When ordered Zn0.5Cd0.5Se (#156) ((4+4) SL) is calculated with DFT (PBEsol), the direction-averaged lattice contribution to the thermal conductivity at 300 K is 3.779 W m⁻¹ K⁻¹, the phonon thermal conductivity perpendicular to the c-axis at 300 K is 4.167 W m⁻¹ K⁻¹, the c-axis lattice thermal conductivity at 300 K is 3.002 W m⁻¹ K⁻¹ and the isotropic average of the lattice thermal conductivity tensor at 300 K in the absence of isotopic disorder is 3.877 W m⁻¹ K⁻¹.

We ran PET-MAD-S 1.6 (machine-learned potential) on LaSF (#166) and found that its direction-averaged lattice contribution to the thermal conductivity at 300 K is 3.333 W m⁻¹ K⁻¹, its phonon thermal conductivity perpendicular to the c-axis at 300 K is 3.492 W m⁻¹ K⁻¹, its c-axis lattice thermal conductivity at 300 K is 3.016 W m⁻¹ K⁻¹ and its isotropic average of the lattice thermal conductivity tensor at 300 K in the absence of isotopic disorder is 3.336 W m⁻¹ K⁻¹.

We ran PET-MAD-S 1.6 (machine-learned potential) on BeZnSe2 (#156) (under uniaxial strain of -3% in the [0001] direction) and found that its direction-averaged lattice contribution to the thermal conductivity at 300 K is 23.36 W m⁻¹ K⁻¹, its phonon thermal conductivity perpendicular to the c-axis at 300 K is 25.39 W m⁻¹ K⁻¹, its c-axis lattice thermal conductivity at 300 K is 19.30 W m⁻¹ K⁻¹ and its isotropic average of the lattice thermal conductivity tensor at 300 K in the absence of isotopic disorder is 25.68 W m⁻¹ K⁻¹.

When ordered Sc0.6Al0.4N (#166) is calculated with PET-OMAD-S (machine-learned potential), the direction-averaged lattice contribution to the thermal conductivity at 300 K is 19.24 W m⁻¹ K⁻¹, the phonon thermal conductivity perpendicular to the c-axis at 300 K is 20.86 W m⁻¹ K⁻¹, the c-axis lattice thermal conductivity at 300 K is 16.01 W m⁻¹ K⁻¹ and the isotropic average of the lattice thermal conductivity tensor at 300 K in the absence of isotopic disorder is 19.25 W m⁻¹ K⁻¹.

When MgZnSSe (P63mc) (at 4 GPa) is calculated with PET-OMat-S (machine-learned potential), the direction-averaged lattice contribution to the thermal conductivity at 300 K is 10.21 W m⁻¹ K⁻¹, the phonon thermal conductivity perpendicular to the c-axis at 300 K is 11.89 W m⁻¹ K⁻¹, the c-axis lattice thermal conductivity at 300 K is 6.846 W m⁻¹ K⁻¹ and the isotropic average of the lattice thermal conductivity tensor at 300 K in the absence of isotopic disorder is 10.61 W m⁻¹ K⁻¹.

We ran PET-OMat-S (machine-learned potential) on chalcopyrite CuAlSe2 (I-42d) and found that its direction-averaged lattice contribution to the thermal conductivity at 300 K is 3.796 W m⁻¹ K⁻¹, its phonon thermal conductivity perpendicular to the c-axis at 300 K is 3.699 W m⁻¹ K⁻¹, its c-axis lattice thermal conductivity at 300 K is 3.990 W m⁻¹ K⁻¹ and its isotropic average of the lattice thermal conductivity tensor at 300 K in the absence of isotopic disorder is 3.823 W m⁻¹ K⁻¹.

In experiments on unstrained SnSe2 (P-3m1), the thermal conductivity is 6.9 W/(m K) (single crystal, in the basal plane, 300 K, laser flash) and the thermal conductivity is 0.9 W/(m K) (single crystal, along c, 300 K, laser flash). We ran PET-MAD-S 1.6+D3(BJ) (machine-learned potential) on 1T-SnSe2 (under uniaxial strain of +2.25% in the [1-100] direction) and found that its direction-averaged lattice contribution to the thermal conductivity at 300 K is 4.974 W m⁻¹ K⁻¹, its phonon thermal conductivity perpendicular to the c-axis at 300 K is 6.849 W m⁻¹ K⁻¹, its c-axis lattice thermal conductivity at 300 K is 1.223 W m⁻¹ K⁻¹ and its isotropic average of the lattice thermal conductivity tensor at 300 K in the absence of isotopic disorder is 5.051 W m⁻¹ K⁻¹.

When CuAu-ordered CuAlS2 is calculated with PET-OMAD-S (machine-learned potential), the direction-averaged lattice contribution to the thermal conductivity at 300 K is 9.726 W m⁻¹ K⁻¹, the phonon thermal conductivity perpendicular to the c-axis at 300 K is 10.80 W m⁻¹ K⁻¹, the c-axis lattice thermal conductivity at 300 K is 7.580 W m⁻¹ K⁻¹ and the isotropic average of the lattice thermal conductivity tensor at 300 K in the absence of isotopic disorder is 9.798 W m⁻¹ K⁻¹.